DFT results

[r²SCAN] InGaAsSb in R3m, rhombohedral, (11-20)-oriented surface, thickness t = 8.6 Å: surface energy per unit area = 0.37 J m⁻²
[RPBE] hcp silver in P63/mmc, hexagonal, (0001)-oriented surface, thickness t = 4.7 Å: calculated electronic band gap = 0.00 eV; vs expt.: bulk Ag (phase not stated): band gap 0 eV (a metal, no gap)
[r²SCAN] Th2Al in I4/mcm, tetragonal, (101)-oriented surface, thickness t = 6.7 Å: surface energy per unit area = 1.29 J m⁻²
[GGA-PBE] alpha-cristobalite-like carbon dioxide, (001)-oriented surface, thickness t = 9.9 Å: electron affinity (EA) = 3.59 eV
[r²SCAN] TaRu in R-3m, rhombohedral (remark: doubtful: it includes the strain energy of another functional's geometry): formation energy = -0.01 eV per atom
[vdW-DF-C09] Si5C3Ge2 in Cm, monoclinic, point defect V_Si⁰ (site 2 of 3), 30-atom cell, μi = μi(pure element) (remark: doubtful: it includes the strain energy of another functional's geometry): formation enthalpy = -0.04 eV
[GGA-PBEsol] Si3C in Imm2, (110) surface, 16.1 Å film: vacuum work function = 4.50 eV
[GGA-PBE] A15 Ta3Sb: volume = 18.6 Å^3/atom; vs expt.: volume 18.24 Å³/atom (diffraction)
[HSE06@PBE] MgZnF4 in Cmmm, orthorhombic, (100)-oriented surface, thickness t = 12.9 Å: calculated smallest direct gap = 7.222 eV
[GGA-PBE] hexagonal zinc metatitanate, (0001)-oriented surface, thickness t = 9.4 Å: calculated electronic band gap = 3.13 eV; vs expt.: bulk ZnTiO3 (R-3): band gap 3.06 eV
[SCAN] Hf4CN3 in Cmmm, orthorhombic, point defect B_N (site 1 of 2), x_B = 16.7%: density of states N(E) averaged over approximately EF ± 0.4 eV = 0.216 states/eV per atom
[GGA-PBEsol] HfTiN2 in P-6m2, hexagonal: lowest optical-branch frequency at the BZ center (negative for an imaginary mode) = 190.1 cm⁻¹
[PBE+D3(BJ)] Bi4SeS in P-3m1, trigonal, point defect Te_S, 1 of 6 replaced: density of states N(E) averaged over approximately EF ± 0.4 eV = 0.426 states/eV per atom
[PET-OMat-S (machine-learned potential)] Mg4Cd2P2I5Cl in I4/mmm: volume = 27.9 Å^3/atom
[MACE-MPA-0 (machine-learned potential)] Pd2CdHg3Al2 in Pm, monoclinic: volume = 19.9 Å^3/atom
[r²SCAN] diamond (carbon), (110)-oriented surface, H-terminated 6.3 Å slab: film thickness t between the outermost non-hydrogen atom centers = 4.989 Å, smallest separation between two non-hydrogen atoms = 1.522 Å
[GGA-PBE] GaAlGeO5 in Pc, neutral Ge-on-Ga antisite (6-fold site), 32-atom cell: average outward movement of the atoms coordinating the defect site = 0.030 Å, largest displacement of a host atom = 0.058 Å
[DFT-LDA] wurtzite gallium nitride in P63mc, hexagonal, point defect Ga_i⁰, 36-atom supercell at +0.75% equibiaxial strain parallel to (0001), N-rich growth conditions (remark: doubtful: it includes the strain energy of another functional's geometry): formation enthalpy = 9.10 eV
[GGA-PBEsol] dinickel boride in I4/mcm, tetragonal, (100)-oriented surface, thickness t = 9.9 Å: calculated electronic band gap = 0.00 eV; vs expt.: bulk Ni2B (I4/mcm): band gap 0 eV (metallic, no gap)
[MACE-MPA-0+D3(BJ) (machine-learned potential)] Mo3S4Se2 in Cm, monoclinic (remark: without LO-TO splitting): highest-frequency Γ mode without LO–TO splitting = 452 cm⁻¹
[DFT-LDA] Ge2Sc2Te5 in P-3m1, trigonal, point defect V_Te⁰ (next to 6 Ge), 36-atom cell, μi = μi(pure element) (remark: doubtful: it includes the strain energy of another functional's geometry): formation enthalpy = 2.78 eV
[r²SCAN] Au2AlGa3 in Pn-3m, cubic: density of states N(E) averaged over approximately EF ± 0.4 eV = 0.296 states/eV per atom, mixing energy relative to AuAl2 and AuGa2 in the Fm-3m structure = 11.01 meV per atom
[HSE] GaAlPSb in P3m1, trigonal, (11-20)-oriented surface, thickness t = 4.1 Å: electron affinity (EA) = 3.62 eV
[PBE0] 3R-tungsten disulfide in R3m, rhombohedral, 2D sheet, 2-layer slab (remark: doubtful): ionization energy = 5.93 eV; vs expt.: WS2 (R3m): ionisation energy 5.74 eV (film, 1 layer)
[DFT-LDA] HfS2, neutral Hf vacancy in a sheet, 36-atom cell (remark: doubtful: the moment doesn't fit the electron count, so bands are partly filled on this k-mesh): net spin magnetic moment per cell = 1.5 μB, maximum local spin moment = 0.138 μB
[PET-OMat-S+D3(BJ) (machine-learned potential)] SnGeSb4Se8 in Cm, monoclinic, 2D sheet, 1L nanosheet: energy of cleavage = 0.43 J m⁻²
[r2SCAN+rVV10] Re3Se4Cl in P-1, sheet, 2 layers: electron affinity (EA) = 5.31 eV
[GGA-PBE] TaNb2C3 in P-3m1, trigonal: density of states N(E) averaged over approximately EF ± 0.2 eV = 0.343 states/eV per atom
[GGA-PBE] alpha-quartz silica in P3221, trigonal, (0001)-oriented surface, thickness t = 7.3 Å: ionization energy = 8.48 eV; vs expt.: SiO2 (amorphous): ionisation energy 9.4 eV
[GGA-PBEsol] Au2CuSn3 in P-3m1, trigonal, (10-10)-oriented surface, thickness t = 3.7 Å: vacuum work function = 4.42 eV
[GGA-PBEsol] AgInGe2O6 in R-3, (11-20) surface, 5.2 Å film: average distance from each atom to its closest neighbor = 1.864 Å, height difference between the highest and lowest nuclei in the film = 4.193 Å, shortest interatomic distance = 1.726 Å
[r²SCAN] fluorite-type nickel disilicide: volume = 13.0 Å^3/atom; vs expt.: volume 13.17 Å³/atom (diffraction)